Simulation summary

Crystal & Space group & System & Method & Remark & Result & observed \\
\hline
Cr3Mo3Si2 & R32 & - & LDA & - & computed E$_{gap}$ 0.00 eV & - \\
LiPd$_{2}$Mn(110) surface & Fm-3m & film thickness 8.5 Å & PBEsol & doubtful & density of electronic states g(E) within roughly 0.2 eV on either side of the Fermi level 0.374 states/eV per atom & - \\
tetragonal WSi2 & I4/mmm & (001) surface, 7.9 Å film & LDA & - & E$_{vac}$ − E$_{F}$ 4.68 eV & WSi2 (I4/mmm): work function 4.62 eV \\
Sc2InGaO6 & R3 & - & PBE0 & - & computed largest energy gap near the Fermi level 5.734 eV; computed E$_{gap}$ (HOMO-LUMO) 5.734 eV & - \\
FeLa$_{3}$O$_{6}$ & R3 & nitrogen substituting for oxygen (next to 1 Fe), doped with 16.7% nitrogen & PBEsol & - & computed largest energy gap near the Fermi level 0.650 eV; computed E$_{gap}$ (HOMO-LUMO) 0.650 eV & - \\
indium monotelluride-I & - & - & PET-MAD-S 1.6 (machine-learned potential) & - & cell volume per atom 33.2 Å³/atom & InTe (Fm-3m): volume 29.22 Å³/atom (diffraction) \\
InPb4Te5 & I4/mmm & (110) surface, 6.4 Å film & r2SCAN & - & density of electronic states g(E) within roughly 0.2 eV on either side of the Fermi level 0.181 states/eV per atom & - \\
SnGe7Si2 & Cm & B substituting for Ge (site 4 of 7), 1 in 21 & PBE & doubtful: it includes the strain energy of another functional's geometry & ΔE$_{sub}$ 0.99 eV & - \\
CaNiH3 & R-3m & Cd substituting for Ca, 1 in 7 & PBEsol & - & density of electronic states g(E) within roughly 0.4 eV on either side of the Fermi level 0.163 states/eV per atom & - \\
GeSi$_{4}$C & P3m1 & neutral vacancy on the silicon sublattice (site 4 of 4), 24-atom host supercell, chemical potentials taken from the elemental phases & PBE & doubtful: it includes the strain energy of another functional's geometry & formation energy E$_{f}$ 1.14 eV & - \\
Ga$_{2}$InP$_{3}$ & I-4m2 & - & PBEsol & - & computed E$_{g}$ (direct) 1.149 eV & - \\
WC-type vanadium nitride & - & - & MACE-MPA-0 (machine-learned potential) & - & cell volume per atom 8.8 Å³/atom & VN (Fm-3m): volume 8.79 Å³/atom (diffraction) \\
NiPtFe$_{2}$ & Pmmm & - & EAM (force field) & - & cell volume per atom 11.8 Å³/atom & - \\
Mo$_{5}$As$_{4}$ & I4/m & - & PET-OMAD-S (machine-learned potential) & - & cell volume per atom 16.5 Å³/atom & - \\
SiGe & Iba2 & - & SevenNet-l3i5 (machine-learned potential) & - & ΔE$_{mix}$ vs. Ia-3 Si and Ia-3 Ge 9.313 meV per atom & - \\
GaIn$_{2}$As$_{2}$Sb(100) surface & Imm2 & film thickness 4.3 Å & PBEsol & - & specific surface energy 0.46 J/m^2 & - \\
TiZrGeSi$_{3}$(100) surface & C2 & film thickness 6.5 Å & PBE & - & E$_{vac}$ − E$_{F}$ 4.12 eV & - \\
AsPS$_{3}$ & P2$_{1}$/c & sheet, 4-layer stack & HSE06@PBE & - & computed E$_{gap}$ 2.57 eV & - \\
Zr$_{2}$HfS$_{6}$ & P-3m1 & - & r2SCAN+D3(BJ) & - & a 3.653 Å; cell length c 17.54 Å & - \\
Sn2CaBaO6 & I-42m, #121 & - & PBE & - & cell volume per atom 13.8 Å³/atom & - \\
AgScP$_{2}$S$_{6}$ & P-31c & - & PET-MAD-S 1.6+D3(BJ) (machine-learned potential) & - & cell volume per atom 21.1 Å³/atom & volume 21.28 Å³/atom (diffraction) \\
MgCdZnO3 & P21/m & Au substituting for Cd, 1 in 4 & r2SCAN & - & a 5.461 Å; unit cell dimension b 3.106 Å; cell length c 7.652 Å; mean dopant-site bond length (CN = 6) 2.373 Å; relative change in mean atomic volume 0.321 % & - \\
FeSbS(010) surface & P2$_{1}$/c & film thickness 5.8 Å & PET-OMAD-S (machine-learned potential) & - & specific surface energy 1.03 J/m^2 & - \\
ordered Ge$_{0.2}$Si$_{0.8}$ & Cm & aluminum substituting for silicon (site 6 of 8), 1 in every 24 substituted & PBE & - & ΔE$_{sub}$ 0.70 eV & - \\
CuIn2 & C2/m & - & LDA & doubtful: it includes the strain energy of another functional's geometry & ΔH$_{f}$ 0.13 eV atom⁻¹ & - \\
PbLi$_{3}$ & Fm-3m & neutral hydrogen interstitial, supercell of 32 atoms, under lead-rich conditions & PBEsol & - & formation energy E$_{f}$ 0.30 eV & - \\
HgCdBeSe$_{3}$ & P3m1 & - & HSE06 & - & computed largest energy gap near the Fermi level 1.162 eV; computed E$_{gap}$ (HOMO-LUMO) 1.162 eV & - \\
TiIrO4 & Cmmm & - & SevenNet-l3i5 (machine-learned potential) & - & bulk modulus B 233 GPa & - \\
Al$_{6}$SbAs$_{5}$ & P31m & - & HSE06 & - & computed largest energy gap near the Fermi level 2.217 eV; computed E$_{gap}$ (HOMO-LUMO) 2.217 eV & - \\
Zn$_{2}$SrBaO$_{2}$S$_{2}$(010) surface & Amm2 & film thickness 5.8 Å & PBEsol & - & nearest-neighbor distance averaged over all atoms 2.180 Å; distance between the top and bottom atomic planes of the slab 4.369 Å; shortest nearest-neighbor distance 1.827 Å & - \\
NbWMo2S8 & P1 & neutral S vacancy (site 3 of 8), 24-atom cell & r2SCAN+rVV10 & - & density of electronic states g(E) within roughly 0.4 eV on either side of the Fermi level 0.273 states/eV per atom & - \\
Ge7Si3 & Cm & As substituting for Si (site 2 of 3), 1 in 9 & LDA & - & computed largest energy gap near the Fermi level 0.229 eV; computed E$_{gap}$ (HOMO-LUMO) 0.000 eV & - \\